DFT results

Task: estimate the rev-vdW-DF2 result for RbAgCaH$_4$ (I4mm, tetragonal).
Answer: volume 18 A^3/atom

Task: estimate the TPSS result for V$_2$NSb (P6$_3$/mmc, hexagonal).
Answer: calculated energy gap 0.0 eV

Task: estimate the DFT-r2SCAN result for TiRuAl$_2$ (F-43m, cubic) (-1.2% biaxial strain in the (001) plane).
Answer: strain energy 1.456 meV/atom and direction-averaged in-plane stress σ$_{ip}$ (positive for tension) -1.282 GPa

Task: estimate the DFT-PBEsol result for ZrTi$_4$NbN$_6$ (P3m1, trigonal).
Answer: B$_0$ 297 GPa

Q: What does rSCAN give for V$_2$CGe MAX phase?
A: The E$_f$ is -0.6 eV/atom.

Task: estimate the AFQMC result for RbMgH$_2$Cl (P4/mmm, tetragonal).
Answer: cohesive energy 2.613 eV/atom

Q: What does DFT-r2SCAN give for SrTiF$_5$ (C2/c, monoclinic) (at 4.5 GPa)?
A: The min. optical phonon freq. at Γ (imag. as negative) is 64.17 cm⁻¹.

Task: estimate the DFT-PBEsol result for MgCdGe$_2$As$_4$ (I-4, tetragonal) (+1% uniaxial strain along [100]).
Answer: min. optical phonon freq. at Γ (imag. as negative) 50.03 cm⁻¹

Q: What does MACE-MPA-0 (machine-learned potential) give for Mo$_8$Pd (I4/mmm, tetragonal) (on the lattice of Nb8Pd) (remark: without LO-TO splitting)?
A: The highest optical phonon frequency at Γ is 168 cm⁻¹.

Q: What does DFT-HSE06 give for CdZn$_6$Te$_7$ (R3m, rhombohedral)?
A: The calculated direct band gap is 2.017 eV.

Q: What does rMS-RPBEl give for CrFe$_2$Pd$_2$ (Fmmm, orthorhombic) (remark: doubtful)?
A: The volume is 13 A^3/atom.

Task: estimate the DFT (LDA) result for Mg$_3$Hg$_2$ZnS$_6$ (P3m1, trigonal).
Answer: volume 22 A^3/atom

Task: estimate the DFT-PBEsol result for TiMoSi$_4$ (C2/m, monoclinic).
Answer: electron-phonon coupling strength λ 0.276 and conduction-electron mean free path at 300 K 10.42 nm

Experimentally, CdGeP2 (I-42d) has a volume of 22.15 Å³/atom (diffraction).
Q: What does DFT-HSE06 give for chalcopyrite CdGeP$_2$?
A: The volume is 22 A^3/atom.

When MgSiO3 (orthopyroxene, Pbca) is measured, the density is 3.204 g/cm³.
Q: What does DFT-r2SCAN give for MgSiO$_3$ (Ibam, orthorhombic)?
A: The ρ is 2.389 g/cm³, the nearest-neighbor distance averaged over all atoms is 1.682 Å, the lattice constant a is 9.487 Å, the unit cell dimension b is 10.76 Å, the c lattice constant is 5.468 Å and the mean bond length at the Mg site for 4-fold coordination is 1.934 Å.

Q: What does optB88-vdW give for MgZrZn (P4/nmm) (+3.6% biaxial strain in the (001) plane)?
A: The D(E) averaged from about 0.2 eV below to about 0.2 eV above E$_F$ is 0.688 states/eV per atom.

Task: estimate the DFT-r2SCAN result for LaPtTe (P-6m2, hexagonal) (remark: without LO-TO splitting).
Answer: highest optical phonon frequency at Γ 174 cm⁻¹

Q: What does DFT-HSE06 give for VIr3 (Pm-3m)?
A: The calculated energy gap is 0.0 eV.

Q: What does BLYP give for KIrSe$_2$ (R-3m, rhombohedral)?
A: The E$_f$ is -0.7 eV/atom.

Task: estimate the DFT-HSE06 result for LuTiN2 (R-3m).
Answer: calculated energy gap 0.0 eV

Task: estimate the DFT (LDA) result for Ni$_3$Sn$_2$Pb (R32, rhombohedral).
Answer: volume 17 A^3/atom

Q: What does PET-OMAD-S (machine-learned potential) give for Ir$_2$PtAl$_4$ (R-3m, rhombohedral)?
A: The E$_f$ is -0.9 eV/atom.

Q: What does WC give for TiRuTe (F-43m, cubic)?
A: The calculated energy gap is 0.8 eV.

Task: estimate the PBEsol+DMFT result for MnGa (P2$_1$3, cubic) (at 5 GPa).
Answer: max. long-lived d moment (PM state) 2.669 Bohr magnetons and largest equal-time local magnetic moment of any d shell 3.072 Bohr magnetons

Q: What does DFT-PBEsol give for chalcopyrite CuAlSe$_2$ (I-42d, tetragonal) (+0.75% uniaxial strain along [110])?
A: The min. optical phonon freq. at Γ (imag. as negative) is 61.05 cm⁻¹.

Task: estimate the BLYP result for Tl2SnPbBr6 (R3).
Answer: CBM effective mass 0.74 mₑ

Task: estimate the HSEsol result for AsSCl (P3m1, trigonal) (on the lattice of SbSCl).
Answer: calculated energy gap 1.7 eV

Q: What does DFT-r2SCAN give for Cs2AgRhH6 (P-3m1) (remark: without LO-TO splitting)?
A: The highest optical phonon frequency at Γ is 1825 cm⁻¹.

Task: estimate the DFT-r2SCAN result for Cs$_2$RbTlPd$_2$S$_4$ (Cm, monoclinic).
Answer: shortest Rb–neighbor distance in the first coordination shell 3.488 Å and longest Rb–neighbour distance in the first coordination sphere 4.472 Å

Q: What does DFT-r2SCAN give for AgAlSnSe$_4$ (I-4, tetragonal) (remark: without LO-TO splitting)?
A: The highest optical phonon frequency at Γ is 363 cm⁻¹.

Q: What does WC give for SrTiCl$_6$ (R-3m, rhombohedral) (remark: doubtful: it relaxed to a cell whose proportions differ from the given one's by over 8%)?
A: The calculated energy gap is 2.2 eV.

Task: estimate the LAK result for Pd3Au (I4/mmm) (remark: doubtful).
Answer: D(E) averaged from about 0.2 eV below to about 0.2 eV above E$_F$ 1.620 states/eV per atom and average band velocity magnitude at E$_F$ 2.163 10⁵ m/s